First-principles data

MACE-MPA-0 (machine-learned potential) gives antiperovskite Ti₃TlC (remark: without LO-TO splitting) a highest optical phonon frequency at Γ of 403 1/cm.

DFT (LDA) gives CrB (space group Cmcm) (remark: without LO-TO splitting) a highest optical phonon frequency at Γ of 853 1/cm.

PET-OMat-S (machine-learned potential) gives ordered Hf₀.₅Zr₀.₅Nb₂ (space group F-43m) (remark: without LO-TO splitting) a highest optical phonon frequency at Γ of 286 1/cm.

r²SCAN+D3(BJ)-ATM predicts that K₂S₃ (space group Cmc2₁) (biaxially strained by -1.5% in the (001) plane) (remark: without LO-TO splitting) has a highest optical phonon frequency at Γ of 466 1/cm.

DFT (PBE) gives L12 La₃In (+2% equibiaxial strain in (110), other strain components zero) (remark: without LO-TO splitting) a highest optical phonon frequency at Γ of 99 1/cm.

PET-OMAD-S (machine-learned potential) gives Y6AlGaN8 (space group C2/m) (remark: without LO-TO splitting) a highest optical phonon frequency at Γ of 599 1/cm.

SevenNet-0 (machine-learned potential) gives MnSe (space group Fm-3m) (remark: without LO-TO splitting) a highest optical phonon frequency at Γ of 135 1/cm.

DFT (LDA) gives rocksalt InN (+0.75% uniaxial deformation along [001]) (remark: without LO-TO splitting) a highest optical phonon frequency at Γ of 288 1/cm. In the lab, InN (F-43m) shows a highest zone-centre phonon of 457 cm⁻¹ (film, Raman scattering).

SevenNet-l3i5+D3(BJ) (machine-learned potential) predicts that ordered Sn₀.₂Si₀.₈C (space group R3m) (remark: without LO-TO splitting) has a highest optical phonon frequency at Γ of 910 1/cm.

CHGNet 0.3.0 (machine-learned potential) gives LaSbSc₂O₆ (space group R32) (remark: without LO-TO splitting) a highest optical phonon frequency at Γ of 653 1/cm.

DFT (r2SCAN) predicts that HfZrO4 (space group I-4m2) (remark: without LO-TO splitting) has a highest optical phonon frequency at Γ of 637 1/cm.

MACE-MPA-0 (machine-learned potential) predicts that Re₃MoO₁₂ (space group Im-3m) (remark: without LO-TO splitting) has a highest optical phonon frequency at Γ of 849 1/cm.